Simulation summary

Task: estimate the HSE06 hybrid DFT result for C5H4N2O4Zn (P21/c).
Answer: theoretical band gap 4.2 eV

Q: What does HSE06 hybrid DFT give for Eu1 Ge1 O6 Sb1 (P312)?
A: The theoretical band gap is 3.3 eV.

Task: estimate the r2SCAN+rVV10 result for I1 La1 Po1 (Pmmn).
Answer: theoretical band gap 1.9 eV

Q: What does HSE06 hybrid DFT give for Ba2 Br2 Mg1 S2 (I4/mmm)?
A: The theoretical band gap is 3.4 eV.

Task: estimate the r2SCAN meta-GGA result for Pd2 Sc7 Se2 (Imm2).
Answer: theoretical band gap 0.0 eV

Q: What does HSE06 hybrid DFT give for Ir1 O6 Rh1 Ta1 (P4$_2$nm)?
A: The theoretical band gap is 0.9 eV.

Task: estimate the HSE06 hybrid DFT result for Rb2UO2Cl4·2H2O (P-1).
Answer: theoretical band gap 4.3 eV

Task: estimate the r2SCAN meta-GGA result for Sb2 V3 (C2/m).
Answer: theoretical band gap 0.0 eV
In experiments on Sb2 V3 (R-3m), the band gap is 0 eV (a metal, no gap).

Q: What does HSE06 hybrid DFT give for Eu1 K2 O12 P4 (I$\bar{4}$)?
A: The theoretical band gap is 2.8 eV.

Task: estimate the HSE06 hybrid DFT result for FrLiF2 (C2/c).
Answer: theoretical band gap 7.6 eV

Task: estimate the r2SCAN meta-GGA result for La1 Zn3 (Cmcm).
Answer: theoretical band gap 0.0 eV

Task: estimate the r2SCAN meta-GGA result for Mo1 W1 Zr1 (Imma).
Answer: theoretical band gap 0.0 eV

Task: estimate the r2SCAN+rVV10 result for Ho2 O13 Te5 (P$\bar{1}$) (remark: 4f levels left out).
Answer: theoretical band gap 3.4 eV

Task: estimate the HSE06 hybrid DFT result for Sr3Fe2TeO9 (P-3m1).
Answer: theoretical band gap 4.0 eV

Task: estimate the HSE06 hybrid DFT result for Br1 Cl1 Cs4 H2 (P2/m).
Answer: theoretical band gap 4.1 eV

Q: What does r2SCAN meta-GGA give for O13 Si3 Sr1 Y4 (P6$_3$)?
A: The theoretical band gap is 5.5 eV.